When FeF2 (P42/mnm) is measured, the bulk modulus is 100 GPa (rutile, single crystal, 298 K, isothermal, high-pressure X-ray diffraction). PBE+U gives rutile-type iron(II) fluoride a B0 of 92 GPa. Measurements on PbTe (Fm-3m) find a C44 of 13.43 GPa (single crystal, 303.2 K). HSEsol gives rock-salt lead telluride an elastic stiffness c33 of 129 GPa, an elastic stiffness c44 of 16.4 GPa and an elastic stiffness c66 of 16.4 GPa. revPBE+D3 predicts that perovskite europium manganite has an isotropic shear modulus of 70.6 GPa, a Young's modulus (isotropic average) of 184 GPa, a Poisson's ratio (polycrystalline average) of 0.306, an elastic stiffness c11 of 228 GPa, an elastic stiffness c12 of 106 GPa and an elastic stiffness c13 of 108 GPa. rVV10 gives C16 Zr2Ni in No. 140 a local spin moment on Ni of 0.00 μB. In experiments on CdSnP2 (I-42d), the refractive index is 3.1 (chalcopyrite, at 1600 nm). r²SCAN+rVV10 with independent particles and HSE06's gap predicts that chalcopyrite cadmium tin phosphide (on the r2SCAN+rVV10 structure) (remark: at long wavelengths) has a RI of 3.16 and a Δn of 0.0171. Experiment gives KBO2 (R-3c) a formation enthalpy of -981.6 kJ/mol, or -2.543 eV/atom (298.15 K). MS2 gives KBO2 (potassium metaborate) in No. 167 an enthalpy of formation of -2.33 eV per atom. When AlSb (F-43m) is measured, the C44 is 41.55 GPa (sphalerite, 300 K, ultrasonic wave propagation). PBE0 predicts that B3 aluminum antimonide has an elastic stiffness c33 of 88.1 GPa, an elastic stiffness c44 of 42.1 GPa and an elastic stiffness c66 of 42.1 GPa. vdW-DF3-opt2 gives SnP2S6 in No. 146 a V/N of 22.3 Å^3/atom. In the lab, SnO2 (P42/mnm) shows a highest zone-centre phonon of 776 cm⁻¹ (rutile, B2g Raman). HSE06+D3 gives tetragonal rutile tin dioxide (remark: without LO-TO splitting) an ω_max(Γ) of 797 cm⁻¹. Experiment gives PrAlO3 (R-3c) a volume of 10.78 Å³/atom (diffraction). r²SCAN+rVV10 predicts that rhombohedral praseodymium aluminate has a V/N of 10.7 Å^3/atom. DFT-PBE gives MnB4 (manganese tetraboride) in No. 14 a local spin moment on Mn of 0.00 μB. Measurements on Co2FeGe (Fm-3m) find a formation enthalpy of -46 kJ/mol (give or take 0.022, at 298 K, by direct synthesis calorimetry). optB88-vdW predicts that Heusler Co2FeGe in No. 225 has an enthalpy of formation of -0.11 eV per atom.